Simulation summary

Crystal  Symmetry  System  measured  Theory  Volume [A^3/atom]
B5Bi2As2Sb  R3m  +2% biaxial strain in the (0001) plane  -  MACE-MPA-0 (machine-learned potential)  18
PbB2SnO6  #148  -  -  GGA-PBEsol  12
CSi3  #156  -  -  HISS  15
Au2ZnGeSe4  I-42m  -  -  HSE06  25
PbSi4C  #44  -3.6% strain applied along the [010] axis  -  GGA-PBEsol  19
TiTaCuC  R3m  -  -  PET-MAD-S 1.6 (machine-learned potential)  13
Sc2GaP  #63  +1% biaxial strain parallel to (001)  -  GGA-PBEsol  19
Cs2ZrBr6  #164  -  -  LDA  31
BaMgAsBr  P4/nmm  -  -  GGA-PBEsol  28
TiSiC2  #160  at 1.5 GPa  -  r2SCAN-L  12
Ga3PSb2  #156  at 2 GPa  -  r²SCAN  25
wurtzite ZnO  #186  -1% strain applied along the [1-100] axis  unstrained ZnO (P63mc): volume 11.90 Å³/atom (293 K, diffraction)  rigid-ion Morse (force field)  12
SrCaTi2SnO8  #8  -  -  GGA-PBEsol  13
ordered CoPSe0.25S0.75  #146  +2.4% biaxial strain parallel to (10-10)  -  GGA-PBEsol  14
NaLi2F3  #71  -  -  HSE06  10
CeFeGe3  I4mm  +1% uniaxial strain along [001]  -  HSE06  18